Crystal, Space group, Case, lab value, Method, Theoretical band gap [eV]
AlGaMgO4, Imma, -, -, DFT (PBEsol), 3.90
orthorhombic MgSiN2, Pna21, "+3% biaxial strain in the (010) plane, other dimensions held", "unstrained MgSiN2 (wurtzite-type superstructure, orthorhombic, Pna21): band gap = 5.6 eV (powder, X-ray absorption and emission spectroscopy)", HSE06@PBE, 4.93
calcite CaCO3, R-3c, -, -, PBE0@PBE, 7.93
ordered Zr0.25Ti0.75O2, Cm, +2% [100] uniaxial strain, -, DFT (PBE), 2.39